DFT results

monoclinic LaYMo2N6 (Pm), -2.4% uniaxial deformation along [001] | r2SCAN | static dielectric constant: 26
tetragonal Zn2GeO4 (I-42d), at a pressure of 9 GPa | PBEsol | static dielectric constant: 12 [observed: Zn2GeO4 (R-3) at ambient pressure: static permittivity 7.02 (polycrystal, infrared dispersion analysis)]
Na2LiSbS4 (P-42m) | r2SCAN | static dielectric constant: 4
rhombohedral InGaZnO4 (R3m), uniaxial strain ∥ [11-20]: -4.5%, transverse dimensions constant | PBEsol (remark: doubtful) | static dielectric constant: 11
LiCa2NSe (P4/mmm) | PBEsol (remark: doubtful) | static dielectric constant: 22
monoclinic LaCN2I (P21/m) | r2SCAN | static dielectric constant: 16
rhombohedral NaScPb2O6 (R3), +1% biaxial (10-10) strain at constant perpendicular cell length | PBEsol (remark: doubtful) | static dielectric constant: 17
K2MgH3F (Immm), at 1.5 GPa | PBEsol | static dielectric constant: 7
tetragonal RbP3 (I4/mcm) | r2SCAN | static dielectric constant: 7
rhombohedral BeBiO3 (R3) | r2SCAN | static dielectric constant: 17
tetragonal LiBiOSe (P4/nmm), -2.25% biaxial (001) strain at constant perpendicular cell length | r2SCAN+D3(BJ) | static dielectric constant: 41
monoclinic Cs2Ga2As2O (C2/m) | PBEsol (remark: doubtful) | static dielectric constant: 13
NaMg2InSeS3 (Cm) | PBEsol | static dielectric constant: 7
tetragonal Cs2TiBr5I (I4mm), +1% biaxial (110) strain at constant perpendicular cell length | r2SCAN | static dielectric constant: 8
triclinic OsSi4P4 (P1), -1.5% uniaxial deformation along [010] | PBEsol | static dielectric constant: 19
Y2HfO5 (C2/c) | r2SCAN | static dielectric constant: 18